CeS2 (Pnma): calculated and measured properties

Volume: calculated: DFT-r2SCAN 22.51 Å³/atom | expt.: 22.42 Å³/atom (diffraction)
Density: calculated: DFT-r2SCAN 5.02 g/cm³ | expt.: 4.9 g/cm³ (orthorhombic)